## magnesium telluride MgTe in P4$_2$/mnm
PBEsol0 results
volume: 34 Å³/atom
measured: MgTe (P63mc): volume 33.00 Å³/atom (diffraction)

## TaVAl in Imma
GGA-PBEsol results
volume: 15 Å³/atom

## In3Ga2P2Sb3 in R3m
PET-OMAD-S (machine-learned potential) results
volume: 28 Å³/atom

## Cd6Se5Te in P3m1
GGA-PBEsol results
volume: 29 Å³/atom

## intermetallic Ru$_4$CoAl$_5$ in P4/mmm
optB88-vdW results
volume: 13 Å³/atom

## intermetallic W$_5$Mo$_4$ in I4/mmm, at 2.5 GPa
r²SCAN results
volume: 16 Å³/atom

## ordered Cd$_{0.75}$Zn$_{0.25}$Te in Amm2, +3% axial strain in the [100] direction
r²SCAN results
volume: 34 Å³/atom

## ordered WSe$_{0.5}$STe$_{0.5}$ in Cm, +0.5% axial strain in the [001] direction
r2SCAN+rVV10 results
volume: 21 Å³/atom

## Nb$_4$CN in Cmmm
r2SCAN+D3(BJ)-ATM results
volume: 14 Å³/atom

## Mg2Zn2STe3 in Pmm2, +2% uniaxial strain along [100]
PBEsol+U results
volume: 28 Å³/atom

## Pb$_3$Cl$_3$IBr$_2$ in R3
LDA results
volume: 32 Å³/atom

## Nb$_3$ZrCN$_3$ in Amm2
GGA-PBEsol results
volume: 11 Å³/atom